Formula & Space group & System & Method & Remark & Result & expt. \\
\hline
L12 Fe3Ni & Pm-3m & neutral Fe-on-Ni antisite, 32-atom cell & r²SCAN & - & average displacement of first-nearest-neighbor atoms away from the defect site 0.018 Å; maximum host-atom displacement Δr_max 0.018 Å & - \\
UB2O6 & - & Be substituting for B in a sheet, 1 in 6 & r²SCAN & doubtful: the cell isn't fully relaxed & ionization potential 8.2 eV & - \\
SrMgSe₂ & R3̄m & (101̄0)-oriented surface, 9.5 Å film & HSE & doubtful: the cells may differ in a second way, such as a distortion that only some of them made, so their differences needn't come from the stated change & specific surface energy 0.7 J m-2 & - \\
Co₅Ni & P6̄2m & - & r2SCAN+rVV10 & - & mean density of states in a window of roughly ±0.2 eV centred on E_F 0.789 states/eV per atom; spin polarization near the Fermi level -66.45 %; maximum local spin moment 1.863 μ_B & - \\
Y₂CuAs₂ & P6₃/mmc & (112̄0)-oriented surface, 8.1 Å film & LDA & - & mean density of states in a window of roughly ±0.2 eV centred on E_F 0.546 states/eV per atom & - \\
AlGa2N3 & Cmc21 & (100) surface, 14.2 Å film & HSE06@PBE & - & calculated minimum direct energy gap 3.629 eV & AlGa2N3 (alloy, P63mc): band gap 4.09 eV (film, photoluminescence peak) \\
CrIrCo₂ & Cmcm & (001)-oriented surface, 8.0 Å film & GGA-PBEsol & doubtful & calculated band gap E_g 0.0 eV & - \\
La₄AsTe₃ & Cmmm & - & r2SCAN+SOC & - & mean density of states in a window of roughly ±0.4 eV centred on E_F 0.533 states/eV per atom & - \\